Relaxed structures from a DFT study of Mg on Zr's site in ZrO2 (P21/c)

They can include metastable forms, forms that only their symmetry keeps from distorting, and reference structures, such as a clean host or a free molecule. Many lattices were held, and may come from another functional.

A supercell with the defect (1 Mg, 48 O and 23 Zr atoms, charge -2), relaxed in HSE06:
72
Lattice="6.0068 -5.2037 -5.2576 6.0068 5.2037 -5.2576 9.4308 0 5.2269" pbc="T T T"
Mg 12.984 0.157 -8.92
O 11.311 1.336 -7.989
O 11.783 -1.38 -7.758
O 8.512 0.882 -7.085
O 13.698 0.892 -7.046
Zr 10.277 -0.207 -6.821
Zr 15.358 -0.22 -6.833
Zr 7.348 -2.859 -6.323
Zr 7.327 2.407 -6.347
O 9.057 -1.709 -6.076
O 14.199 -1.731 -6.059
O 9.069 3.473 -6.073
O 10.93 1.244 -5.383
O 16.067 1.271 -5.392
O 16.524 -1.267 -5.153
O 6.228 3.948 -5.17
O 11.386 -1.275 -5.146
O 6.24 -1.249 -5.139
O 8.077 -3.474 -4.48
O 8.095 1.715 -4.465
O 13.237 1.722 -4.454
Zr 9.749 -2.418 -4.19
Zr 14.969 -2.389 -4.174
Zr 9.809 2.848 -4.155
Zr 14.955 2.825 -4.181
Zr 6.905 0.221 -3.74
Zr 12.038 0.21 -3.75
Zr 17.192 0.224 -3.747
O 18.899 -0.885 -3.471
O 8.628 -0.871 -3.438
O 13.765 -0.892 -3.45
O 8.676 4.288 -3.416
O 10.493 -3.868 -2.768
O 5.345 1.319 -2.764
O 10.484 1.34 -2.762
O 15.616 1.343 -2.77
O 5.838 -1.346 -2.521
O 10.948 -1.334 -2.517
O 16.082 -1.344 -2.531
O 11.004 3.864 -2.518
O 12.813 -4.314 -1.852
O 12.814 0.889 -1.853
O 2.546 0.87 -1.843
O 7.67 0.891 -1.838
Zr 4.256 -0.241 -1.544
Zr 9.386 -0.218 -1.545
Zr 14.528 -0.231 -1.546
Zr 6.486 -2.87 -1.143
Zr 11.625 -2.823 -1.121
Zr 6.463 2.392 -1.115
Zr 11.638 2.392 -1.118
O 8.197 -1.71 -0.814
O 13.318 -1.695 -0.824
O 13.333 3.511 -0.824
O 15.114 -3.857 -0.247
O 15.197 1.267 -0.152
O 4.914 1.257 -0.138
O 10.068 1.266 -0.148
O 5.38 -1.262 0.105
O 10.524 -1.259 0.097
O 12.378 -3.488 0.777
O 7.245 1.708 0.792
O 12.409 1.717 0.767
Zr 14.153 -2.452 1.073
Zr 14.145 2.869 1.065
Zr 6.05 0.214 1.518
Zr 11.235 0.215 1.491
O 7.776 -0.88 1.811
O 12.935 -0.909 1.795
O 9.658 1.319 2.455
O 10.109 -1.339 2.707
Zr 8.556 -0.2 3.725
